First-principles data

Q: What does DFT (PBEsol) give for rhombohedral Hf$_{4}$Y$_{3}$LaO$_{14}$ (R$\bar{3}$m, no. 166) (-1.5% biaxial strain parallel to (0001), zero out-of-plane strain) (remark: doubtful: two programs disagree under PBEsol)?
A: The strain energy E$_{s}$ is 8.765 meV/atom.

Task: estimate the r2SCAN meta-GGA result for orthorhombic MgCu$_{6}$Ge (Cmmm, no. 65) (ordered variant in Cmmm).
Answer: theoretical density 7.887 g cm⁻³, avg. NN distance r$_{NN}$ 2.545 Å, unit-cell parameter a 5.316 Å, lattice constant b 15.99 Å and unit cell dimension c 7.108 Å

Q: What does r2SCAN meta-GGA give for CsLaPbF6 (P31c) (P3 order with 100% unlike pairs) (remark: doubtful)?
A: The directional harmonic mean hole mass ⟨1/m$_{h}$*⟩⁻¹ is 7.884 mₑ.

Q: What does r²SCAN+rVV10 give for CaIn2O4 (R-3m)?
A: The theoretical density is 5.366 g cm⁻³, the avg. NN distance r$_{NN}$ is 2.092 Å, the unit-cell parameter a is 3.631 Å, the unit cell dimension c is 27.13 Å and the ⟨d$_{NN}$⟩ (Ca site, 6-fold coordination) is 2.390 Å.

Q: What does TM give for W2Co3Al (P4/mmm)?
A: The average volume per atom is 12.3 Å3/atom.

Q: What does DFT-LDA give for rhombohedral Sn$_{2}$TaS$_{6}$ (R$\bar{3}$, no. 148)?
A: The average DOS within approximately ±0.2 eV of the Fermi level is 0.232 states/eV per atom.

Task: estimate the DFT-LDA result for cubic Ne (Fm$\bar{3}$m, no. 225) (4 GPa).
Answer: Voigt-Reuss-Hill Poisson ratio ν$_{VRH}$ 0.344

Task: estimate the HSE06 hybrid DFT result for orthorhombic Li$_{2}$O (Pnma, no. 62) (biaxial ε$_{∥}$ = +3%, (100) plane).
Answer: average volume per atom 7.9 Å3/atom
Experiment gives unstrained Li2O (Fm-3m) a volume of 8.26 Å³/atom (diffraction).

Q: What does N12 give for orthorhombic CoFe$_{2}$B$_{2}$ (Immm, no. 71) (5 GPa)?
A: The average DOS within approximately ±0.2 eV of the Fermi level is 0.799 states/eV per atom, the spin polarization P close to the Fermi level is -28.82 % and the largest atomic spin magnetic moment is 1.532 Bohr magnetons.

Q: What does MACE-MPA-0 (machine-learned potential) give for orthorhombic Cd$_{2}$Sn$_{2}$S$_{3}$Se (Pmm2, no. 25)?
A: The wavenumber of the lowest-lying optical phonon at the Brillouin zone centre (negative if imaginary) is 17.65 cm^-1.

Task: estimate the r2SCAN meta-GGA result for monoclinic W$_{4}$Nb$_{2}$TaAl (C2/m, no. 12).
Answer: theoretical density 14.17 g cm⁻³, avg. NN distance r$_{NN}$ 2.756 Å, unit-cell parameter a 5.549 Å, lattice constant b 9.081 Å, unit cell dimension c 5.560 Å and ∠(a, c) of the conventional cell 109.2 deg

Task: estimate the MACE-MPA-0 (machine-learned potential) result for Fe7Mn (Cmmm).
Answer: average volume per atom 11.7 Å3/atom

Q: What does r²SCAN+D3(BJ) give for trigonal V$_{2}$LiNaS$_{4}$ (P$\bar{3}$m1, no. 164)?
A: The average volume per atom is 15.0 Å3/atom.

Q: What does DFT-LDA give for tetragonal VTl$_{2}$SCl$_{5}$ (I4mm, no. 107) (+3% biaxial strain parallel to (001), zero out-of-plane strain)?
A: The calculated smallest direct gap is 0.638 eV.

Q: What does DFT (PBEsol) give for VZrS4 (I-4)?
A: The average volume per atom is 24.3 Å3/atom.

Q: What does DFT (PBEsol) give for tetragonal PtFe$_{6}$Ge (P4/mmm, no. 123) (remark: doubtful)?
A: The unit cell dimension c is 6.818 Å.

Q: What does DFT (PBEsol) give for orthorhombic Ni$_{3}$Co$_{2}$ (Immm, no. 71)?
A: The average volume per atom is 10.4 Å3/atom.

Task: estimate the HSE06 hybrid DFT result for cubic Rh$_{3}$Ir (Pm$\bar{3}$m, no. 221).
Answer: calculated E$_{g}$ 0.00 eV

Task: estimate the r²SCAN+rVV10 result for monoclinic CoAsO$_{4}$ (P2/m, no. 10).
Answer: average volume per atom 10.2 Å3/atom

Q: What does HSE06 hybrid DFT give for Zr4Pd4In2BiSb (I-4) (+1.5% biaxial strain in the (001) plane)?
A: The lattice strain perpendicular to the (001) planes is -1.408 %.

Task: estimate the DFT (PBEsol) result for orthorhombic Co$_{4}$NbB$_{2}$ (Cmmm, no. 65) (FM).
Answer: average DOS within approximately ±0.2 eV of the Fermi level 1.024 states/eV per atom, spin polarization P close to the Fermi level -16.14 % and largest atomic spin magnetic moment 0.634 Bohr magnetons

Task: estimate the r2SCAN meta-GGA result for tetragonal GaNiCo$_{2}$ (P4/mmm, no. 123).
Answer: magnetization M 0.81 μB per atom

Task: estimate the SevenNet-0 (machine-learned potential) result for orthorhombic MnAg$_{2}$BaS$_{4}$ (I222, no. 23) (remark: doubtful: it relaxed to a cell whose proportions differ from the given one's by over 8%).
Answer: wavenumber of the lowest-lying optical phonon at the Brillouin zone centre (negative if imaginary) 32.19 cm^-1

Task: estimate the SevenNet-0 (machine-learned potential) result for tetragonal SmAsSe (P4/nmm, no. 129) (biaxial ε$_{∥}$ = -3.6%, (001) plane).
Answer: strain energy E$_{s}$ 30.48 meV/atom and average of the two in-plane principal stresses (tension taken as positive) -5.793 GPa